First-principles data

Within PBEsol on HSE06 bands + spin-orbit coupling, Sc2S2Se (Immm, #71) (+2% uniaxial deformation along [001]) is found to have a direction-averaged μ_e at room temperature of 75.31 cm²/(V s), an electron mobility along the stress direction at room temperature of 57.54 cm²/(V s), a mean electron mobility transverse to the applied stress at room temperature of 84.20 cm²/(V s), a direction-averaged hole drift mobility at room temperature of 126.6 cm²/(V s), a hole mobility parallel to the applied stress at room temperature of 88.72 cm²/(V s) and a mean hole mobility transverse to the applied stress at room temperature of 145.5 cm²/(V s).
Within r2SCAN+D3(BJ)-ATM, Ti3TeO5 (P31m, #157) (remark: doubtful) is found to have an electron effective mass of 2.38 m₀.
Within PBEsol, ordered Sn0.5Ge0.5S0.5Se0.5 (Pmmn, #59) (external pressure of 1 GPa) is found to have a softest optical mode frequency at q = 0 (negative if unstable) of -47.81 cm⁻¹.
Within r2SCAN+rVV10, Ni2Ge (Pmmn) is found to have a V/N of 12 Å^3/atom.
Na2YBiTe4 (P2/m, #10) was studied in PET-MAD-S 1.6 (machine-learned potential), where its incompressibility equals 30 GPa.
Within EDIP (force field), hexagonal diamond silicon (remark: without LO-TO splitting) is found to have a highest Γ-point phonon frequency of 624 cm⁻¹. Experimentally, it has a highest zone-centre phonon of 516 cm⁻¹ (4-layer polytype, powder, Raman at room temperature).
B1 lead sulphide ((111)-plane biaxial strain: +2%) was studied in LDA (remark: without LO-TO splitting), where its highest Γ-point phonon frequency equals 83 cm⁻¹. In experiments on unstrained PbS (Fm-3m), the highest zone-centre phonon is 65.04 cm⁻¹ (300 K, zone-centre TO phonon).
Within HSE06, Au2CdSnS3Se (Cm, #8) is found to have a formation energy of -0.3 eV/atom.
YNiBi (P63/mmc, #194) was studied in HSE06, where its elastic tensor component C44 equals 41.20 GPa, its VRH Poisson's ratio equals 0.340, its polycrystalline P-wave velocity equals 3.765 km/s, its S-wave velocity of the polycrystalline material equals 1.855 km/s and its Debye temperature (elastic) equals 221.4 K.
Mg2ZnSn3O6 (Fmm2, #42) was studied in PBEsol, where its V/N equals 17 Å^3/atom.
Within r2SCAN, VNiGa2 (P4/mmm, #123) is found to have a D(E) averaged from about 0.2 eV below to about 0.2 eV above E_F of 0.498 states/eV per atom, a mean carrier speed at the Fermi energy of 3.692 10⁵ m/s, a polarization-averaged intraband plasma energy of 4.206 eV, an ab-plane unscreened plasma frequency of 4.038 eV, a free-carrier plasma energy in the c direction of 4.522 eV and a direction-averaged ρλ of 12.09 10⁻¹⁶ Ω m².
fergusonite LaNbO4 (C2/c) (+2% biaxial strain in the (010) plane) was studied in PBEsol, where its elastic strain energy equals 8.613 meV atom⁻¹ and its mean in-plane stress σ_∥ (positive = tensile) equals 4.918 GPa.